DFT results

A neutral Si-on-Ru antisite (Si_Ru) in MgRuSi4 in Fmmm (24-atom simulation cell) was studied in DFT-LDA, where its D(E) averaged from about 0.4 eV below to about 0.4 eV above E_F equals 0.360 states/eV per atom. the (110) zinc-blende InP surface in F-43m (14.5-Å-thick slab) was studied in WC, where its CBM depth below vacuum equals 4.13 eV. Experiment gives it an electron affinity of 4.38 eV (single crystal, (110) face, photoelectric threshold minus gap). Within DFT (r2SCAN), Ti3NbC2N2 in Cmmm is found to have a cell parameter a of 6.117 angstrom, a b-axis lattice constant of 8.636 angstrom and a c-axis lattice parameter of 3.062 angstrom. Within hybrid DFT (HSE06), In substituting for Al (site 1 of 7) in GaAl7N7As in Pm (1 in 14) is found to have a substitution energy of 2.86 eV. Within PET-OMAD-S (machine-learned potential), Ta3W2Ru in P4/mmm is found to have an atomic volume of 16.2 Å3/atom. Within PET-MAD-S 1.6 (machine-learned potential), the (010) surface of NbW2 in Cmmm (13.5 Å film) is found to have a specific surface energy of 2.84 J m⁻². Al2SnSi3O11 in P1 was studied in mBJ, where its calculated energy band gap equals 4.34 eV. Within MS-B86bl, the (001) Ta2Mn surface in I4/mmm (19.3-Å-thick slab) is found to have a vacuum work function of 4.26 eV. Within rev-vdW-DF2, a P substitutional on S (P_S) (site 1 of 4) in ZrTeS4 in Pmn21 (substituted fraction x = 1/16) is found to have a cell parameter a of 3.721 angstrom, a b-axis lattice constant of 6.591 angstrom, a c-axis lattice parameter of 11.58 angstrom, a mean dopant-site bond length (CN = 3) of 2.660 angstrom and a volume change per atom of -0.552 %. A Rh substitutional on Sn (Rh_Sn) in stannite-type Cu2CdSnSe4 (substituted fraction x = 1/4) was studied in DFT-LDA, where its calculated gap between the highest occupied and lowest unoccupied levels equals 0.000 eV. Within DFT (PBEsol), a neutral missing Ti atom (v_Ti) in TiRhCu4 in F-43m (24-atom host supercell, chemical potentials taken from the elemental phases) is found to have a formation energy of 3.70 eV. Within HISS, a Ga substitutional on Al (Ga_Al) in RuAl2 in Fddd (substituted fraction x = 1/32) is found to have a calculated largest E_g near the Fermi energy of 0.755 eV and a calculated gap between the highest occupied and lowest unoccupied levels of 0.755 eV. Measurements on undoped RuAl2 (Fddd) find a band gap of 0.3 eV (polycrystal, 95% dense, Arrhenius fit of resistivity above 500 K). A P substitutional on Se (P_Se) (site 3 of 3) in ZrSn2Se6 in P-3m1 (substituted fraction x = 1/24) was studied in rev-vdW-DF2 (remark: doubtful: it includes the strain energy of another functional's geometry), where its substitution energy equals 1.72 eV. ZrZn3 in P63/mmc was studied in hybrid DFT (HSE06), where its D(E) averaged from about 0.4 eV below to about 0.4 eV above E_F equals 0.326 states/eV per atom. ordered Zr0.75Ti0.25PtPd2 in I4/mmm was studied in DFT (PBEsol) (remark: doubtful: the average over energy may be far from the value at the Fermi level itself, and can even change the other way), where its D(E) averaged from about 0.4 eV below to about 0.4 eV above E_F equals 0.509 states/eV per atom. A neutral Hf vacancy in Hf3Zr3In in P63/m (28-atom cell) was studied in r²SCAN+SOC, where its D(E) averaged from about 0.4 eV below to about 0.4 eV above E_F equals 0.929 states/eV per atom. Within DFT-LDA, the (110) TiNbV surface in P4/nmm (8.9-Å-thick slab) is found to have a vacuum work function of 4.74 eV. the (110) Ag3Br2Cl2 surface in P-1 (9.2-Å-thick slab) was studied in DFT-LDA, where its D(E) averaged from about 0.2 eV below to about 0.2 eV above E_F equals 0.371 states/eV per atom. Within DFT (r2SCAN), a neutral Pt-on-Mg antisite in MgZr2Pt in P4mm (32-atom cell) is found to have an average displacement of first-nearest-neighbor atoms away from the defect site of -0.025 angstrom and a maximum displacement of a host atom from its unrelaxed position of 0.302 angstrom. A neutral missing Ag atom (v_Ag) (7-fold site) in BaAg8Te6 in R-3 (30-atom host supercell, chemical potentials taken from the elemental phases) was studied in DFT (r2SCAN), where its formation energy equals 0.43 eV. Within GAM, a sheet of Mn2NiO8 is found to have a CBM depth below vacuum of 7.25 eV. Within PET-OMat-S (machine-learned potential), MgSc2Co in P4/mmm is found to have a G_VRH of 34.50 GPa, an E_Hill of 87.29 GPa, a C11 of 132.9 GPa, a C12 of 33.88 GPa, a C13 of 44.05 GPa and a C33 of 69.57 GPa. A Pb substitutional on In (Pb_In) in InAl5P3Sb3 in P3m1 (substituted fraction x = 1/4) was studied in hybrid DFT (HSE06), where its calculated gap between the highest occupied and lowest unoccupied levels equals 0.000 eV. the (11-20) MgSnCoF6 surface in P312 (10.6-Å-thick slab) was studied in HISS (remark: doubtful: it includes the strain energy of another functional's geometry), where its specific surface energy equals 0.34 J m⁻².